{"compound": "KAlSe2", "space_group": "C2, #5", "method": "HSE06", "theoretical bandgap energy [eV]": 3.71}
{"compound": "Ra2ZnSeO6", "space_group": "Fm-3m, #225", "method": "HSE06", "theoretical bandgap energy [eV]": 1.09}
{"compound": "Ti2NbIr", "space_group": "P4_2/mmc, #131", "method": "HSE06", "theoretical bandgap energy [eV]": 0.00}
{"compound": "α-oxygen (O)", "method": "PBEsol+D3(BJ)", "theoretical bandgap energy [eV]": 1.66}
{"compound": "La3CuSnSe7", "space_group": "P6_3, #173", "method": "RS-DDH", "theoretical bandgap energy [eV]": 2.19}
{"compound": "WMoRu5Cu", "space_group": "Amm2, #38", "method": "HSE06", "theoretical bandgap energy [eV]": 0.00}
{"compound": "CdSc2S4", "space_group": "P-42m", "system": "on the lattice of CdAl2S4", "method": "LDA", "theoretical bandgap energy [eV]": 1.83, "experimental value": "unstrained CdSc2S4 (spinel, Fd-3m): band gap 2.3 eV"}
{"compound": "GaAl2N3", "space_group": "I4/mmm", "system": "-0.8% biaxial strain in the (001) plane", "method": "ωB97X", "theoretical bandgap energy [eV]": 8.98, "experimental value": "GaAl2N3 (alloy, P63mc): band gap 4.87 eV (film, optical transmittance and reflectance)"}
{"compound": "MgAgVO4", "space_group": "I-4, #82", "method": "HSE06", "theoretical bandgap energy [eV]": 3.87}
{"compound": "BaHfAs2O8", "space_group": "C2/m, #12", "system": "lattice parameters set to BaHfP2O8 values", "method": "PBEsol", "remark": "doubtful: two programs disagree under PBEsol", "theoretical bandgap energy [eV]": 4.19}
{"compound": "RbPtH2", "space_group": "Cmcm, #63", "method": "OFR2", "theoretical bandgap energy [eV]": 0.00}
{"compound": "chalcopyrite ZnSiSb2", "method": "LDA", "theoretical bandgap energy [eV]": 0.62}
{"compound": "Ti2Se", "space_group": "P63/mmc", "system": "on the lattice of Ti2Te", "method": "r²SCAN+SOC", "theoretical bandgap energy [eV]": 0.00}
{"compound": "aluminium sulfide", "space_group": "Cc, #9", "method": "HSE06", "theoretical bandgap energy [eV]": 3.66, "experimental value": "Al2S3 (P61): band gap 4.1 eV"}
{"compound": "CdHg3ZnS5", "space_group": "R3m, #160", "method": "MS1", "theoretical bandgap energy [eV]": 0.25}
{"compound": "Cd2Sn2S3Se", "space_group": "Cm, #8", "system": "lattice parameters set to Sn2Pb2S3Se values", "method": "B1WC", "theoretical bandgap energy [eV]": 1.09}
{"compound": "CdZnTe2", "space_group": "Pmm2, #25", "system": "biaxial ε∥ = +1%, (001) plane", "method": "RS-DDH", "theoretical bandgap energy [eV]": 1.68}
{"compound": "SnSi5", "space_group": "I-4m2, #119", "method": "HSE06", "theoretical bandgap energy [eV]": 0.86}
{"compound": "BaMgBiH", "space_group": "P3m1, #156", "method": "HSE06", "theoretical bandgap energy [eV]": 2.02}
{"compound": "Sr6Se3TeS2", "space_group": "C2/m, #12", "method": "PBEsol", "theoretical bandgap energy [eV]": 1.93}
{"compound": "LaRh2AsP", "space_group": "I4mm", "method": "HSE12s+SOC", "theoretical bandgap energy [eV]": 0.00}
{"compound": "MoRh", "space_group": "Cmmm, #65", "method": "optB88-vdW", "theoretical bandgap energy [eV]": 0.00, "experimental value": "MoRh (phase not stated): band gap 0 eV (a metal, no gap)"}
{"compound": "GaAl4Sb5", "space_group": "I-4m2, #119", "method": "SCAN", "theoretical bandgap energy [eV]": 1.05, "experimental value": "Al0.8Ga0.2Sb (alloy, F-43m): band gap 1.49 eV (300 K, cast ingot, p-type 8.6e17 to 2.8e18 cm-3, optical)"}
{"compound": "Al4Sb3Se", "space_group": "Pmm2, #25", "method": "r2SCAN", "theoretical bandgap energy [eV]": 0.00}
{"compound": "TaRu4Al3", "space_group": "P4/mmm, #123", "method": "r2SCAN", "theoretical bandgap energy [eV]": 0.00}
{"compound": "LaHBrI", "space_group": "R3m, #160", "system": "at 1.5 gigapascals", "method": "LDA", "theoretical bandgap energy [eV]": 3.02}
{"compound": "Ti2Mo2S5Se3", "space_group": "P3m1, #156", "system": "[11-20]–[1-100] shear strain: +3.38%", "method": "r²SCAN+D3(BJ)", "theoretical bandgap energy [eV]": 0.00}
{"compound": "Zn5SeTe4", "space_group": "I-4, #82", "method": "HSE06", "theoretical bandgap energy [eV]": 2.21}
{"compound": "Ni2Ge", "space_group": "P63/mmc", "system": "+1% biaxial strain in the (11-20) plane", "method": "HSE06", "theoretical bandgap energy [eV]": 0.00}
{"compound": "wurtzite indium antimonide", "method": "HSE06", "theoretical bandgap energy [eV]": 0.30, "experimental value": "InSb (F-43m): band gap 0.16 eV"}
{"compound": "Y3AgAl3Si2", "space_group": "P-62m, #189", "method": "HSEsol", "theoretical bandgap energy [eV]": 0.00}
{"compound": "In6PSb5", "space_group": "C222", "system": "at 1 GPa", "method": "r²SCANh", "theoretical bandgap energy [eV]": 0.64}